DFT results

[r2SCAN meta-GGA] Pt2Ni2CuRu3 (space group I4mm): cell length a = 3.782 Å, unit cell dimension c = 14.58 Å, ρ_calc = 13.92 g/cm³, mean NN distance = 2.571 Å
[r2SCAN meta-GGA] Na2LiWO3F3 (space group R3): cell length a = 5.308 Å, unit cell dimension c = 15.06 Å, ρ_calc = 4.634 g/cm³, mean NN distance = 1.988 Å
[r²SCAN+rVV10] ZrSn3S7Te (space group P3m1), uniaxial strain ε = -0.8% along [1-100]: cell length a = 3.692 Å, unit cell dimension c = 24.36 Å, ρ_calc = 4.591 g/cm³, mean NN distance = 2.599 Å, minimum first-shell distance around Sn = 2.572 Å, maximum first-shell Sn–neighbour separation r_max = 2.595 Å
[r2SCAN meta-GGA] SrRhIrGe2 (space group I-4m2): cell length a = 4.197 Å, unit cell dimension c = 10.84 Å, ρ_calc = 9.179 g/cm³, mean NN distance = 2.624 Å, minimum first-shell distance around Sr = 3.298 Å, maximum first-shell Sr–neighbour separation r_max = 3.428 Å
[r2SCAN meta-GGA] Pt2Al (space group Pmma): cell length a = 16.37 Å, cell parameter along the b axis = 3.924 Å, unit cell dimension c = 5.463 Å, ρ_calc = 15.79 g/cm³, mean NN distance = 2.600 Å, minimum first-shell distance around Al = 2.520 Å [experiment: a = 16.297, b = 3.921, c = 5.439 Å (on the paper's own axes)]
[HSE06 hybrid DFT] ordered Si0.2Ge0.8 (space group R-3m): cell length a = 3.975 Å, unit cell dimension c = 48.65 Å, ρ_calc = 4.768 g/cm³, mean NN distance = 2.426 Å, minimum first-shell distance around Si = 2.405 Å, maximum first-shell Si–neighbour separation r_max = 2.405 Å
[DFT (PBEsol)] CuCrTe2 (space group R-3m), at 6 GPa: cell length a = 3.567 Å, unit cell dimension c = 23.71 Å, ρ_calc = 7.068 g/cm³, mean NN distance = 2.440 Å, minimum first-shell distance around Cu = 2.392 Å, maximum first-shell Cu–neighbour separation r_max = 2.392 Å
[DFT (PBEsol)] D022 VPt3, +1.2% equibiaxial strain in (001): cell length a = 3.885 Å, unit cell dimension c = 7.701 Å, ρ_calc = 18.17 g/cm³, mean NN distance = 2.735 Å, minimum first-shell distance around Pt = 2.735 Å, maximum first-shell Pt–neighbour separation r_max = 2.747 Å [experiment: unstrained VPt3 (I4/mmm): a = 3.846, c = 7.796 Å]
[r2SCAN meta-GGA] Sc4BiSe3 (space group Pmmm), uniaxial strain ε = -1.2% along [010]: cell length a = 3.958 Å, cell parameter along the b axis = 5.565 Å, unit cell dimension c = 7.960 Å, ρ_calc = 5.926 g/cm³, mean NN distance = 2.745 Å, minimum first-shell distance around Bi = 2.782 Å
[HSE06+D3] SeO3 (space group Cmcm), at 1 GPa: cell length a = 5.645 Å, cell parameter along the b axis = 9.841 Å, unit cell dimension c = 5.351 Å, ρ_calc = 2.837 g/cm³, mean NN distance = 1.589 Å, minimum first-shell distance around Se = 1.581 Å [experiment: SeO3 (tetragonal, P-421c) at ambient pressure: density 3.44 g/cm³ (298 K)]
[HSE06 hybrid DFT] Ba4CaTe5 (space group R-3m): cell length a = 4.884 Å, unit cell dimension c = 59.91 Å, ρ_calc = 4.941 g/cm³, mean NN distance = 3.436 Å, minimum first-shell distance around Ba = 3.497 Å, maximum first-shell Ba–neighbour separation r_max = 3.500 Å
[DFT (PBEsol)] ordered Sn0.25Si0.75O2 (space group C2), +4.5% equibiaxial strain in (001): cell length a = 7.544 Å, ρ_calc = 2.695 g/cm³, mean NN distance = 1.652 Å, minimum first-shell distance around O = 1.620 Å, maximum first-shell O–neighbour separation r_max = 1.636 Å
[r2SCAN meta-GGA] Hf6CoGa2 (space group P-62m), at 8 GPa: cell length a = 7.575 Å, unit cell dimension c = 3.249 Å, ρ_calc = 13.06 g/cm³, mean NN distance = 2.681 Å, minimum first-shell distance around Co = 2.502 Å, maximum first-shell Co–neighbour separation r_max = 2.502 Å
[DFT (PBEsol)] La2YCu3O6 (space group C2/m), +3% equibiaxial strain in (001): cell length a = 16.05 Å, cell parameter along the b axis = 3.822 Å, unit cell dimension c = 6.783 Å, ρ_calc = 5.280 g/cm³, mean NN distance = 1.944 Å, minimum first-shell distance around O = 1.799 Å
[rVV10] VSn3S7Se (space group P3m1): cell length a = 3.687 Å, unit cell dimension c = 23.13 Å, ρ_calc = 4.333 g/cm³, mean NN distance = 2.583 Å
[r2SCAN meta-GGA] Ti2Co3NiSiGe3 (space group P1), uniaxial strain ε = -1% along [100]: cell length a = 5.127 Å, cell parameter along the b axis = 5.186 Å, unit cell dimension c = 5.640 Å, ρ_calc = 7.173 g/cm³, mean NN distance = 2.339 Å, minimum first-shell distance around Ti = 2.775 Å